First-principles data

413 MAX phase Ti4AlN3
functional: r2SCAN+D3
volume per atom: 11 Å³/atom
experimental value: volume = 11.33 Å³/atom (diffraction)

A15 IrNb3
functional: LAK
a: 5.207 Å
experimental value: a = 5.135 Å (experimental value quoted from ICSD 640833)

In3AgK2Se6 (space group No. 15), on the r2SCAN+rVV10 structure
functional: r2SCAN+rVV10 with independent particles and HSE06's gap, where absorption reaches 1 per μm
calculated optical gap E_opt: 2.14 eV

InYBa2Te5 (space group No. 36)
functional: r2SCANh
E_f: -1.6 eV/atom

yttrium tetraboride (YB4) (space group No. 127)
functional: rev-vdW-DF2
volume per atom: 10 Å³/atom
experimental value: volume = 10.16 Å³/atom (diffraction)

LuLa3Se6 (space group No. 58), on the r2SCAN+rVV10 structure
functional: CAM-B3LYP
calculated electronic band gap: 3.7 eV
experimental value: band gap = 1.26 eV (powder, diffuse reflectance)

praseodymium arsenide (PrAs) (space group No. 225)
functional: AM05
volume per atom: 27 Å³/atom
experimental value: volume = 26.96 Å³/atom (diffraction)

In5CoCe (space group No. 123)
functional: PBE0
μ_spin(Ce): 1.06 Bohr magnetons
μ_spin(Co): 1.91 Bohr magnetons